First-principles data

| Crystal | Space group | Case | Functional | Remark | Result | expt. |
|---|---|---|---|---|---|---|
| pyrite-type OsS₂ | Pa3̄, cubic | point defect Ta_{Os}, 25% Ta | PBE+rVV10L | doubtful | cell spin magnetic moment 0.000 μ_B; maximum local spin moment 0.000 μ_B | - |
| Mo | Im-3m | (110) surface, 11.1 Å film | r2SCAN+D3(BJ)-ATM | - | density of states N(E) averaged over approximately E_F ± 0.2 eV 0.721 states/eV per atom | - |
| Na3LiB4O8 | P1 | - | DFT (PBEsol) | - | crystallographic density D_x 2.095 g cm⁻³; average nearest-neighbour interatomic distance 1.559 Å; unit-cell edge length a 4.457 Å; b 6.013 Å; unit cell dimension c 7.698 Å; average bond length from Li to its 4 closest atoms 2.090 Å | - |
| Ba₃Zr₂O₇ | I4/mmm, tetragonal | neutral point defect Vac_{O} (site 2 of 3), 24-atom cell | DFT (r2SCAN) | - | maximum local spin moment 0.000 μ_B | - |
| MoSSe | P6̄m2, hexagonal | point defect As_{Se} (site 1 of 2), 1 in 12 | DFT (LDA) | doubtful: it includes the strain energy of another functional's geometry | substitution energy E_sub 1.45 eV | - |
| WSSe | R3m, rhombohedral | ultrathin sheet, 2 layers | PET-OMat-S+D3(BJ) (machine-learned potential) | - | energy of cleavage 0.58 J/m2 | - |
| GeSiO₄ | C222₁, orthorhombic | point defect F_{O} (site 2 of 2), 1 in 16 | DFT (PBE) | - | cell spin magnetic moment 1 μ_B; maximum local spin moment 0.359 μ_B | - |
| Zr₂Rh | I4/mcm, tetragonal | point defect Pd_{Rh}, 1 in 8 | DFT (r2SCAN) | - | unit-cell edge length a 6.519 Å; unit cell dimension c 5.606 Å; average nearest-neighbor distance at the 10-coordinate dopant site 2.829 Å; relative change in volume per atom -0.114 % | - |
| In2O3 | P3121 | (0001) surface, 9.8 Å film | GLLB-SC | - | calculated bandgap 2.24 eV | bulk In2O3 (cubic bixbyite, Ia-3): band gap = 2.9 eV |
| GeSb₂Se₄ | R3m, rhombohedral | ultrathin sheet, 2 layers | DFT (r2SCAN) | doubtful | WF 5.79 eV | - |
| Sr₂HfSnO₆ | C2/m, monoclinic | - | r2SCAN+D3(BJ)-ATM | - | calculated largest E_g near the Fermi energy 4.936 eV; calculated E_gap (HOMO-LUMO) 4.936 eV | - |
| VNbO₄ | Imm2, orthorhombic | neutral point defect Va_{O} (next to 1 Nb and 2 V), 24-atom cell, from the pure elements | DFT (PBEsol) | - | E_f 5.14 eV | - |